Calculated properties

HSE06 gives Zn2Cd4SeTe5 [P3m1] a calculated smallest direct gap of 1.376 eV.
M05 gives cadmium zinc telluride (Cd$_2$Zn$_3$Te$_5$) [I$\bar{4}$m2] (+1.2% shear strain between [100] and [001]) a calculated smallest direct gap of 2.557 eV. When Cd0.4Zn0.6Te (alloy, zincblende, F-43m) is measured, the optical gap is 1.7 eV (film, direct, thermally evaporated, annealed at 400 C in Ar, UV-VIS-NIR spectroscopy).
HSE06 gives magnesium zinc cadmium sulfide (Mg$_4$ZnCdS$_6$) [C2/m] (at 20 GPa) a calculated smallest direct gap of 2.898 eV.
DD-r2SCANH gives cristobalite-type PNO [I2$_1$2$_1$2$_1$] (+2% biaxial strain in the (010) plane, other dimensions held) a calculated smallest direct gap of 8.821 eV.
HSE06 gives Nowotny–Juza lithium zinc arsenide (at 3 GPa) a calculated smallest direct gap of 1.875 eV. When LiZnAs (F-43m) at ambient pressure is measured, the band gap is 1.5 eV (direct).
PBEsol gives Al$_4$NP$_2$As [Cm] (on the lattice of Ga4NP2As) a calculated smallest direct gap of 0.260 eV.
SCAN gives hafnium titanate [I4$_1$md] (+3.6% uniaxial strain along [001]) a calculated smallest direct gap of 2.829 eV.
DSH gives SrSnS2 [R-3m] (on the lattice of SrPbS2) a calculated smallest direct gap of 2.129 eV.
vdW-DF-C09 gives 2H-barium nickelate [P6$_3$/mmc] (+0.75% biaxial strain in the (10-10) plane) a calculated smallest direct gap of 1.068 eV.
r2SCAN predicts that CdSiF6 [R-3] (+2% biaxial strain in the (10-10) plane, other dimensions held) has a calculated smallest direct gap of 6.100 eV.
PBEsol predicts that rubidium potassium gold arsenide (RbKAuAs) [Ama2] (at 3 GPa) has a calculated smallest direct gap of 0.883 eV.
DD-RSH-CAM gives germanium tetrafluoride [I$\bar{4}$3m] a calculated smallest direct gap of 14.07 eV.
HSE06+D3(BJ) predicts that hafnium zirconium sulfide (HfZrS$_4$) [C2/m] (-3% uniaxial strain along [010]) has a calculated smallest direct gap of 1.519 eV.
rSCAN gives magnesium sesquicarbide [C2/m] a calculated smallest direct gap of 2.613 eV.
HSE06 predicts that Cs$_3$H$_2$F [Immm] (at 1.5 GPa) has a calculated smallest direct gap of 3.807 eV.
r2SCAN predicts that KAlSeTe [I212121] has a calculated smallest direct gap of 3.080 eV.
HSE06 gives CuZn2AlS4 [I-42m] a calculated smallest direct gap of 3.099 eV.
TPSSh predicts that Mg$_2$Zn$_2$STe$_2$Se [Pm] has a calculated smallest direct gap of 1.729 eV.
r2SCAN+D3(BJ) gives potassium barium tantalum oxide (K$_2$BaTa$_2$O$_7$) [I4/mmm] a calculated smallest direct gap of 2.934 eV.
HSE06 predicts that scandium niobate [I4$_1$/amd] (on the lattice of ScVO4) has a calculated smallest direct gap of 5.292 eV. As measured, ScNbO4 (P2/c) has an optical gap of 4.8 eV (from a fit with excitons, not a Tauc plot, at room temperature, by diffuse reflectance, on a powder).
HSE12 predicts that BaBe2As2 [I4/mmm] has a calculated smallest direct gap of 1.065 eV.
PBEsol+D3(BJ) gives magnesium mercury zinc selenide (MgHgZn$_2$Se$_4$) [P$\bar{4}$m2] (-1.5% biaxial strain in the (001) plane) a calculated smallest direct gap of 0.778 eV.
r2SCAN predicts that GaAl$_2$B$_2$N$_5$ [Cm] (+3.6% shear strain between [001] and [010]) has a calculated smallest direct gap of 3.603 eV.
r2SCAN+D3(BJ) gives α-N [Pa-3] (at 4.5 GPa) a calculated smallest direct gap of 7.301 eV. Experiment gives N2 (Pa-3) an optical gap of 8.5 eV (film, 6 K, VUV absorption).